TiWO5 in Pmma; DFT-PBE (remark: doubtful); directional harmonic mean hole mass ⟨1/mh*⟩⁻¹: 2.064 m_0
PbZnTe2 in R-3m; PBE+SOC; calculated energy gap: 0.00 eV
Hf2Ta3C5 in R-3m, at a pressure of 4.5 GPa; DFT-PBE; lattice parameter a: 3.195 Å; unit-cell edge length c: 39.14 Å; density: 13.82 g/cc; average nearest-neighbor distance: 2.250 Å; distance from tantalum to the closest atom in its first coordination shell: 2.234 Å; distance from Ta to its farthest first-shell neighbor: 2.243 Å
AlB7P8 in Pmm2, at a pressure of 1 GPa; r²SCAN+D3(BJ); lattice parameter a: 3.264 Å; length of lattice vector b: 14.08 Å; unit-cell edge length c: 5.743 Å; density: 2.204 g/cc; average nearest-neighbor distance: 1.876 Å; distance from boron to the closest atom in its first coordination shell: 1.728 Å
indium monoselenide (InSe) in Pnnm, in the unit cell of InS; DFT-PBEsol; average nearest-neighbor distance: 2.590 Å; mean distance d_avg of the 3 nearest atoms from the Se site: 2.653 Å
VHfTaS6 in P3m1; PBE+D3(BJ); volume: 18.8 Å3/atom
Ti2Ta2NbCo5 in P4/mmm, -1.5% equibiaxial strain in (110); DFT-PBEsol; lattice parameter a: 2.828 Å; unit-cell edge length c: 16.42 Å; density: 10.70 g/cc; average nearest-neighbor distance: 2.520 Å; distance from cobalt to the closest atom in its first coordination shell: 2.423 Å; lattice strain perpendicular to the (110) planes: 2.206 %
fluorite-type mercuric fluoride, at a pressure of 10 GPa; PBE+D3(BJ); calculated energy gap: 0.81 eV
HfMo2N3 in C2/m, ordering with C2/m symmetry, 33% of pairs unlike; DFT-PBE; D(E) averaged from about 0.4 eV below to about 0.4 eV above EF: 0.343 states/eV per atom
B20 RuGe in P213; DFT (r2SCAN); Hill shear modulus: 89.62 GPa; E_Hill: 231.7 GPa; elastic modulus C11: 260.5 GPa; elastic modulus C12: 149.5 GPa; elastic modulus C44: 123.6 GPa
CaSnO3 in Pm-3m, on the lattice of PbSnO3; DFT-PBE; average nearest-neighbor distance: 2.234 Å; mean distance d_avg of the 12 nearest atoms from the Ca site: 2.918 Å
ordered Sn0.2Ge0.4Si0.4 in Cm, +0.5% equibiaxial strain in (001); HSE06@PBE; calculated energy gap: 0.80 eV
HfZrTi2Si4 in Pmmm, at 3 GPa; DFT-PBEsol; D(E) averaged from about 0.2 eV below to about 0.2 eV above EF: 0.500 states/eV per atom
Mo2SeTe3, sheet; DFT (r2SCAN) (remark: doubtful); EA: 3.93 eV
Cr3AlB4 in Pmmm, +3% uniaxial strain along [010]; DFT-PBEsol; lattice parameter a: 2.884 Å; length of lattice vector b: 3.006 Å; unit-cell edge length c: 7.988 Å; density: 5.424 g/cc; average nearest-neighbor distance: 1.954 Å; distance from boron to the closest atom in its first coordination shell: 1.731 Å; vs expt.: Cr3AlB4 (Pmmm): a = 2.96, b = 2.98, c = 8.01 Å (diffraction, on the paper's own axes)
ordered InSe0.5S0.5 in P-6m2; r²SCAN+D4 (remark: without LO-TO splitting); highest phonon wavenumber at q = 0 (without LO–TO splitting): 279 cm^-1
Al4MgZnO8 in F-43m, +2% equibiaxial strain in (111); DFT-PBE; lattice parameter a: 8.255 Å; density: 3.847 g/cc; average nearest-neighbor distance: 1.952 Å; distance from aluminum to the closest atom in its first coordination shell: 1.941 Å; distance from Al to its farthest first-shell neighbor: 1.969 Å; lattice strain perpendicular to the (111) planes: -0.988 %
Ta4WN5 in P-6m2; rSCAN; D(E) averaged from about 0.2 eV below to about 0.2 eV above EF: 0.217 states/eV per atom
HgBe4Te5 in I-4; vdW-DF-cx; calculated energy gap: 1.82 eV
BaCaIrO4 in I4mm, on the lattice of BaSrIrO4; DFT-PBE; magnetization M: 0.08 μB per atom
Ag3Cu5O4 in Cm, -1.5% equibiaxial strain in (001); DFT-PBEsol; lattice parameter a: 6.185 Å; length of lattice vector b: 5.886 Å; unit-cell edge length c: 9.412 Å; density: 6.965 g/cc; average nearest-neighbor distance: 1.886 Å; distance from silver to the closest atom in its first coordination shell: 2.078 Å
Al4PSbAs2 in I-4, (001)-plane biaxial strain: +2.4%, cell clamped out of plane; DFT-PBEsol (remark: without LO-TO splitting); highest phonon wavenumber at q = 0 (without LO–TO splitting): 363 cm^-1
ZrSbH3 in Cmcm; DFT-PBEsol (remark: doubtful: it includes the strain energy of another functional's geometry); formation energy from the elements: -0.23 eV atom⁻¹
TaNbCN in Pmm2; PET-OMat-S (machine-learned potential); Hill shear modulus: 187.6 GPa; E_Hill: 466.2 GPa; VRH Poisson's ratio: 0.243; longitudinal wave speed cL in a polycrystal: 7.086 km s⁻¹; aggregate shear-wave velocity VS: 4.131 km s⁻¹; Debye temperature from elastic constants: 607.5 K
tin monoxide (SnO) in Fm-3m; rev-vdW-DF2; volume: 16.5 Å3/atom; vs expt.: SnO (P4/nmm): volume 18.13 Å³/atom (296 K, diffraction)
CdCuAl4O8 in F-43m, +2% equibiaxial strain in (001); DFT-PBE; magnetization M: 0.07 μB per atom
Li2VO3 in Cc, spins antiparallel between neighbouring (100) planes; DFT-PBE; volume: 8.5 Å3/atom
Mg2ZnO3 in I4/mmm, +4.5% shear strain between [001] and [110]; DFT-PBEsol; lowest zone-centre optic mode frequency (negative when imaginary): 159.0 cm^-1; mean clamped-ion dielectric constant: 3.850; directionally averaged long-wavelength refractive index: 1.962
YBa2NbO6 in P4/mmm; DFT-PBE (remark: doubtful: the gap is so narrow that the bands may be crossed or inverted); calculated min. direct gap: 0.098 eV; vs expt.: YBa2NbO6 (Fm-3m): band gap 3.8 eV (powder, diffuse reflectance)
Sc3TiN4 in Pm-3m; RPBE (remark: without LO-TO splitting); highest phonon wavenumber at q = 0 (without LO–TO splitting): 542 cm^-1
Cu2InAlO4 in P-6m2; DFT-PBEsol (remark: doubtful: the differences between the cells may be largely numerical noise or rounding); average electron effective mass: 0.64 m_0
Ba3IrMn2O9 in R3m, -1.5% equibiaxial strain in (0001); DFT-PBEsol; volume: 12.7 Å3/atom